DFT results

When L21 GeMnRu2 is calculated with GGA-PBEsol, the resistivity at 300 K is 40 μΩ cm.
When cubic Hg3Zr (Pm-3m) is calculated with PBEsol+SOC, the resistivity at 300 K is 47 μΩ cm.
Experiment gives Ni3Sn4 (C2/m) a resistivity of 28.5 μΩ cm (monoclinic). We ran r²SCAN on monoclinic Ni3Sn4 (C2/m) and found that its resistivity at 300 K is 13 μΩ cm.
When orthorhombic AgBa (Pnma) is calculated with r²SCAN, the resistivity at 300 K is 51 μΩ cm.
Experimentally, Bi2Pt (Pa-3) has a resistivity of 40 μΩ cm (single crystal, 300 K, dc transport in the). When pyrite-type Bi2Pt (Pa-3) is calculated with PBEsol+SOC, the resistivity at 300 K is 37 μΩ cm.
When froodite (Bi2Pd) is calculated with r²SCAN, the resistivity at 300 K is 29 μΩ cm.
We ran GGA-PBEsol on tetragonal CoPt2 (I4/mmm) and found that its resistivity at 300 K is 4 μΩ cm.
When orthorhombic Ge4Sc5 (Pnma) is calculated with GGA-PBEsol, the resistivity at 300 K is 160 μΩ cm.
We ran PBEsol+SOC on CaIr2Si2 (I4/mmm) and found that its resistivity at 300 K is 13 μΩ cm.
When hexagonal PtSnY (P-62m) is calculated with r²SCAN, the resistivity at 300 K is 30 μΩ cm.
When cubic Co2GaNb (Fm-3m) is calculated with GGA-PBEsol, the resistivity at 300 K is 41 μΩ cm.
When hexagonal MgPdY (P-62m) is calculated with r²SCAN, the resistivity at 300 K is 57 μΩ cm.
When tetragonal AgCu3 (P4/nmm) is calculated with r²SCAN, the resistivity at 300 K is 2 μΩ cm.
When orthorhombic AlAuSm (Pnma) is calculated with r²SCAN, the resistivity at 300 K is 58 μΩ cm.
We ran PBEsol+SOC on Pt5ZnP (P4/mmm) and found that its resistivity at 300 K is 27 μΩ cm.
We ran GGA-PBEsol on orthorhombic FePt5 (Cmmm) and found that its resistivity at 300 K is 14 μΩ cm.
We ran r²SCAN on hexagonal Cd3Tb (P63/mmc) and found that its resistivity at 300 K is 28 μΩ cm.
We ran PBEsol+SOC on orthorhombic Ca2IrPdZn (Imm2) and found that its resistivity at 300 K is 15 μΩ cm.
When cubic ordered W0.5Mo0.5 (Fd-3m) is calculated with r²SCAN, the resistivity at 300 K is 6 μΩ cm.
When hexagonal ordered YTe0.25S0.75 (P63/mmc) is calculated with r²SCAN, the resistivity at 300 K is 62 μΩ cm.
Experiment gives GeHf (Pnma) a resistivity of 160 μΩ cm (polycrystal, 293 K, four-probe). When cubic GeHf (Fm-3m) is calculated with PBEsol+SOC, the resistivity at 300 K is 48 μΩ cm.
Experiment gives NbTe2 (C2/m) a resistivity of 260 μΩ cm (ceramic, 300 K, sintered bar). When monoclinic NbTe2 (C2/m) is calculated with PBEsol+SOC, the resistivity at 300 K is 97 μΩ cm.
When CoNi3Si8 (Pm-3m) is calculated with r²SCAN, the resistivity at 300 K is 8 μΩ cm.
As measured, YZn (Pm-3m) has a resistivity of 30 μΩ cm (β' (ordered beta-brass type), single crystal, 298 K, approximate value). We ran r²SCAN on B2 YZn (Pm-3m) and found that its resistivity at 300 K is 39 μΩ cm.